Computed values

| Formula | Symmetry | Case | Theory | Remark | Result | measured |
|---|---|---|---|---|---|---|
| Hf3Si3N8 | Imm2 | - | PBE | without LO-TO splitting | highest zone-center phonon 908 cm⁻¹ | - |
| PdAg3 | P-6m2 | - | EAM (force field) | - | elastic constant C44 26.19 GPa; Poisson's ratio (Hill average) 0.359; longitudinal speed of sound in a polycrystal 3.837 km/s; transverse speed of sound in a polycrystal 1.798 km/s; elastic Debye temperature 236.7 K | - |
| SnGe5Si2 | R3m | at 4.5 GPa | PET-OMat-S (machine-learned potential) | - | volume 22.9 Å³ per atom | - |
| ordered AlP0.4As0.6 | R3m | - | SevenNet-l3i5 (machine-learned potential) | - | formation energy -0.56 eV per atom | - |
| tetragonal CuMnAs | - | - | LDA | - | magnetic moment 0.00 μB per atom | - |
| HfZr4CN4 | R-3m | +3% biaxial strain parallel to (11-20) | MACE-MPA-0 (machine-learned potential) | - | volume 12.8 Å³ per atom | - |
| FeRhNi2 | P3m1 | - | r2SCAN | doubtful: it includes the strain energy of another functional's geometry | formation energy 0.04 eV per atom | - |
| Ag | I4/mmm | - | PET-OMat-S (machine-learned potential) | - | volume 17.9 Å³ per atom | Ag (Fm-3m): volume = 17.05 Å³/atom (293 K, diffraction) |
| BN | - | sheet, -1.2% uniaxial strain along a shortest lattice vector | PBEsol | doubtful: it includes the strain energy of another functional's geometry | energy relative to the unstrained cell 1.672 meV/atom | - |
| PdNi | P-6m2 | - | LDA (VWN) | - | magnetic moment 0.52 μB per atom | - |
| LaY2LuO6 | Cm | +0.75% biaxial strain in the (100) plane | PBE | - | energy relative to the unstrained cell 1.189 meV/atom; mean in-plane stress, positive in tension 1.885 GPa | - |
| ordered LuIn0.5Ga0.5O3 | P-6m2 | - | PBEsol | - | electron effective mass 0.32 electron masses | - |
| Sn2CGe | Pm | - | PBEsol | - | volume 19.2 Å³ per atom | - |
| Tl6VNbO8 | Amm2 | - | PET-OMAD-S (machine-learned potential) | - | volume 19.3 Å³ per atom | - |
| chromium ditelluride (CrTe2) | - | two-dimensional crystal, uniaxial Δa/a0 = -0.8%, with a the shortest lattice vector | r2SCAN | - | calculated band gap 0.00 eV | - |
| Nb3VO8 | Cmmm | - | LDA | doubtful | formation energy -2.97 eV per atom | - |
| Cs2PdBr3Cl | Amm2 | - | HSE06 | - | calculated smallest direct gap 2.847 eV | - |
| fluorite-type Al2Cu | Fm-3m | - | WC | - | density of states within about 0.2 eV of the Fermi level 0.282 states/eV per atom; mean Fermi velocity 11.42 10⁵ m/s | - |
| ordered In0.375Al0.625Sb | Cm | - | BLYP+D3 | - | hole mass (harmonic mean over directions) 0.123 m_e | - |
| KLi2CuO2 | I4mm | - | MACE-MPA-0 (machine-learned potential) | - | elastic constant C44 7.57 GPa; Poisson's ratio (Hill average) 0.337; longitudinal speed of sound in a polycrystal 4.751 km/s; transverse speed of sound in a polycrystal 2.354 km/s; elastic Debye temperature 329.8 K | - |
| simple cubic elemental tin | - | - | PW91 | - | density of states within about 0.4 eV of the Fermi level 0.586 states/eV per atom | - |
| LuY2Fe3Ge6 | Cmmm | - | PBE | - | magnetic moment 0.37 μB per atom | - |
| α-cristobalite silicon(IV) oxide | - | - | SevenNet-0+D3(BJ) (machine-learned potential) | - | volume 13.9 Å³ per atom | volume = 14.27 Å³/atom (296 K, diffraction) |
| GaScBN3 | P3m1 | - | PET-MAD-S 1.6 (machine-learned potential) | - | formation energy -0.80 eV per atom | - |
| Ga3Al2PAs4 | R3m | -1% uniaxial strain along [0001] | MACE-MPA-0+D3(BJ) (machine-learned potential) | - | energy relative to the unstrained cell 0.872 meV/atom; uniaxial stress, positive in tension -1.254 GPa | - |
| ordered In0.2Ga0.8Sb | R3m | (0001) in-plane biaxial strain of +2%, no out-of-plane cell relaxation | PET-OMat-S (machine-learned potential) | - | energy relative to the unstrained cell 7.345 meV/atom; mean in-plane stress, positive in tension 1.827 GPa | - |
| TiSiO4 | Cmmm | on the lattice of GeSiO4 | HSE06 | - | calculated smallest direct gap 2.784 eV | - |
| ScGaO3 | P63/mmc | - | GW (G₀W₀@PBE) | - | calculated band gap 4.69 eV | - |
| ordered Cs0.5Na0.5I | P-3m1 | - | r2SCAN | - | electron effective mass 0.35 electron masses | - |
| MgZn2O3 | I-4m2 | +1% biaxial strain parallel to (100) | PET-MAD-S 1.6 (machine-learned potential) | - | energy relative to the unstrained cell 1.628 meV/atom; mean in-plane stress, positive in tension 2.260 GPa | - |
| PbSi5N8 | R-3m | +4.5% biaxial strain in the (0001) plane | PET-OMat-S (machine-learned potential) | - | energy relative to the unstrained cell 65.01 meV/atom; mean in-plane stress, positive in tension 22.15 GPa | - |
| cubic germanium(II) sulfide | Fm-3m | - | HSE06 | doubtful: the k-points may have missed a band edge, or a crossing of bands | calculated smallest direct gap 0.292 eV | GeS (Pnma): smallest direct gap = 1.59 eV (single crystal, 295 K, photoreflectance) |